Compound & Space group & Case & Theory & Remark & Result & experiment \\
\hline
InTe$_{2}$ & P-3m1, No. 164 & - & r2SCAN+rVV10 & - & bulk modulus B 51 GPa & - \\
InAu$_{3}$Ca$_{3}$ & Cmcm, No. 63 & - & r2SCAN & - & total magnetic moment per atom 0.00 μB/atom & - \\
Al$_{2}$O$_{3}$ & Cc, No. 9 & - & r2SCAN+rVV10 & - & ΔE$_{f}$ -3.14 eV/atom & Al2O3 (rhombohedral, R-3c): formation enthalpy = -1675.7 kJ/mol (298 K) \\
Ir3Si4 & Pnma & (011) surface & the study of adsorption in HSE06+D4 (starting from r2SCAN's structures) & - & CO adsorption energy (HSE06+D4) -1.48 eV & - \\
NbYN$_{2}$ & P6$_{3}$/mmc, No. 194 & - & r2SCAN & - & total magnetic moment per atom 0.00 μB/atom & - \\
perovskite MnGdO$_{3}$ & - & - & r2SCAN+U+rVV10 & - & bulk modulus B 172 GPa & bulk modulus = 175 GPa (orthorhombic perovskite, 300 K, synchrotron powder XRD in DAC) \\
Sc$_{2}$Si$_{2}$O$_{7}$ & P-1, No. 2 & - & r2SCAN & - & volume per atom 10.9 Å^3/atom & Sc2Si2O7 (C2/m): volume = 11.47 Å³/atom (diffraction) \\
AlBa$_{3}$O$_{5}$ & Pnma, No. 62 & - & r2SCAN & - & ΔE$_{f}$ -2.86 eV/atom & - \\
Y3Zn2Al & P-3m1 & (0001) surface & r2SCAN+rVV10 & - & WF 3.40 eV & - \\
ReInSr$_{2}$O$_{6}$ & P2$_{1}$/c, No. 14 & - & r2SCAN & - & density 7.20 g/cm^3; formation energy with respect to competing phases 37 meV atom⁻¹; E$_{coh}$ 5.45 eV/atom & - \\
SnPtSi & F-43m, No. 216 & - & r2SCAN & - & calculated E$_{gap}$ 0.00 eV & - \\
SnCrSe$_{3}$ & R-3, No. 148 & - & r2SCAN+rVV10 & - & site magnetic moment (max.) 2.98 Bohr magnetons; J$_{s}$ 0.29 T; ferromagnetic stabilization energy relative to the lowest competing magnetic order 7 meV per magnetic atom & - \\
K2NiF4-type Ca$_{2}$SiO$_{4}$ & - & - & r2SCAN+rVV10 & - & volume per atom 10.5 Å^3/atom & Ca2SiO4 (P21/c): volume = 12.36 Å³/atom (diffraction) \\
CoPb$_{31}$Se$_{32}$ & P4/mmm, No. 123 & - & r2SCAN+rVV10 & - & density 8.18 g/cm^3; formation energy with respect to competing phases 23 meV atom⁻¹; E$_{coh}$ 3.57 eV/atom; N(E$_{F}$) 0.00 per eV per atom & - \\
grattarolaite (Fe$_{3}$O$_{7}$P) & - & (02-21) surface & r2SCAN+U & may be polar & E$_{surf}$ 1.35 J m⁻² & - \\
Ge$_{2}$Te$_{3}$ & C2/c, No. 15 & - & r2SCAN+rVV10 & - & volume per atom 34.8 Å^3/atom & - \\
Nb$_{2}$AgTe$_{4}$ & C2/m, No. 12 & - & PBEsol & - & surface energy γ of the lowest-energy face in its most stable termination 0.21 J m⁻²; work function of the most stable termination of the lowest-energy surface 5.02 eV & - \\
(110) SnK$_{2}$O$_{3}$ surface & Pnma, No. 62 & - & r2SCAN & - & E$_{surf}$ 0.64 J m⁻² & - \\
(110) Zn$_{4}$Ru surface & I4/m, No. 87 & - & r2SCAN & - & E$_{surf}$ 1.13 J m⁻² & - \\
LiSi$_{2}$N$_{3}$ & Cmc2$_{1}$, No. 36 & - & r2SCAN+rVV10 & - & ΔE$_{f}$ -1.37 eV/atom & - \\
(001) RhHg$_{3}$Mg$_{8}$S$_{12}$ surface & P1, No. 1 & - & r2SCAN & - & E$_{surf}$ 0.48 J m⁻² & - \\
(010) W$_{8}$Ba$_{7}$KO$_{32}$ surface & P1, No. 1 & - & r2SCAN & may be polar & E$_{surf}$ 0.40 J m⁻² & - \\
PbZr$_{3}$O & Cmcm, No. 63 & Be$_{i}$ & r2SCAN & with one O atom pushed out of its site, with the framework broken & Be–host binding energy for a single guest atom -0.94 eV & - \\
HfAsSe & Immm, No. 71 & - & r2SCAN+rVV10 & - & total magnetic moment per atom 0.00 μB/atom & - \\